{"compound": "La2Ir3Si5", "space_group": "Ibam", "method": "r2SCAN meta-GGA", "volume [Å³/atom]": 17.6}
{"compound": "AuIrTi2", "space_group": "I4/mmm, No. 139", "system": "no spin", "method": "r2SCAN meta-GGA", "volume [Å³/atom]": 15.5}
{"compound": "MoVF6", "space_group": "P312, No. 149", "method": "r2SCAN+U", "volume [Å³/atom]": 12.5}
{"compound": "V2LiNaO6", "space_group": "C2, No. 5", "system": "no spin", "measured": "V2LiNaO6 (C2/c): volume = 13.27 Å³/atom (diffraction)", "method": "r2SCAN meta-GGA", "volume [Å³/atom]": 12.9}
{"compound": "Ir2SbAsTe2", "space_group": "P21, No. 4", "method": "r2SCAN meta-GGA", "volume [Å³/atom]": 21.2}
{"compound": "In4PtCe", "space_group": "Cmcm, No. 63", "method": "r2SCAN meta-GGA", "volume [Å³/atom]": 23.8}
{"compound": "orthorhombic lanthanum scandium oxide", "space_group": "Pnma, No. 62", "measured": "volume = 13.31 Å³/atom (diffraction)", "method": "HSE06 hybrid DFT", "volume [Å³/atom]": 13.2}
{"compound": "Al5Ni6Co2Si3", "space_group": "R3, No. 146", "method": "DFT (PBE)", "volume [Å³/atom]": 11.8}
{"compound": "spinel Rh2MgO4", "space_group": "Fd-3m, No. 227", "measured": "volume = 11.08 Å³/atom (diffraction)", "method": "r2SCAN+U+rVV10", "volume [Å³/atom]": 11.1}
{"compound": "TmNaF4", "space_group": "P21/m, No. 11", "method": "r2SCAN meta-GGA", "volume [Å³/atom]": 11.8}
{"compound": "Ni3NaO6", "space_group": "Cm, No. 8", "method": "r2SCAN+rVV10", "volume [Å³/atom]": 11.3}
{"compound": "FePt3H", "space_group": "Pm-3m", "method": "r2SCAN meta-GGA", "volume [Å³/atom]": 12.4}
{"compound": "alpha-quartz SiO2", "space_group": "P3221", "measured": "volume = 13.03 Å³/atom (diffraction)", "method": "DFT-LDA", "volume [Å³/atom]": 12.2}
{"compound": "CuCs2O3", "space_group": "C2/m, No. 12", "method": "r2SCAN meta-GGA", "volume [Å³/atom]": 23.9}
{"compound": "Ni3ScB2", "space_group": "P6222, No. 180", "method": "r2SCAN meta-GGA", "volume [Å³/atom]": 10.1}
{"compound": "WNaPN4", "space_group": "I-4, No. 82", "method": "DFT (PBE)", "volume [Å³/atom]": 15.9}